Calculated properties

formula & space group & case & functional & remark & formation energy [eV atom⁻¹] & observed \\
\hline
Ba1 Ge2 Ni2 Si2 Sr1 Zn2 & #21 & m/n superlattice, m = 1, n = 1 & r²SCAN & - & -0.41 & - \\
Ga2 La1 Mn2 Sm1 & #99 & m/n superlattice, m = 1, n = 1 & SevenNet-l3i5 (machine-learned potential) & - & -0.23 & - \\
PdAuSn8 & P2/c & 2 + 2 superlattice & vdW-DF-cx & doubtful: it includes the strain energy of another functional's geometry & -0.17 & - \\
As1 Cs1 Zn1 & #194 & - & PET-OMAD-S (machine-learned potential) & - & -0.42 & - \\
Co1 Fe1 Ta4 & #97 & - & MACE-MPA-0 (machine-learned potential) & - & -0.19 & - \\
Cu3Au-type PtNi$_{3}$ & - & - & r²SCAN & - & -0.09 & - \\
Cs1 Sc1 Te2 & #166 & - & GGA-PBEsol & - & -1.25 & - \\
Cs2LuScTe4 & R-3m & 1 + 1 superlattice & PET-OMat-S+D3(BJ) (machine-learned potential) & - & -1.30 & - \\
Al3 Nb2 Pt3 & #59 & m/n superlattice, m = 2, n = 2 & HSE & - & -0.68 & - \\
In3 Ni2 & #164 & - & HSE & - & -0.26 & formation enthalpy -103.6 kJ/mol, or -0.2147 eV/atom (298.15 K, experimental value quoted from Schmid) \\
As1 Cs2 P1 Zn2 & #187 & m/n superlattice, m = 1, n = 1 & SCAN+rVV10 & - & -0.51 & - \\
Ag1 Au1 Ti2 & #25 & m/n superlattice, m = 1, n = 1 & DFT-LDA & doubtful: it includes the strain energy of another functional's geometry & -0.16 & - \\
NbSe2H & R3m & - & SCAN+rVV10 & - & -0.84 & - \\
HfNiGe & P-6m2 & - & r²SCAN & - & -0.69 & - \\
Ge1 P2 Sb2 Si1 Zn2 & #1 & m/n superlattice, m = 2, n = 2 & HSE & - & -0.15 & - \\
As2 Bi1 La2 Pd2 Rh2 Sb1 & #99 & m/n superlattice, m = 1, n = 1 & MACE-MPA-0 (machine-learned potential) & - & -0.90 & - \\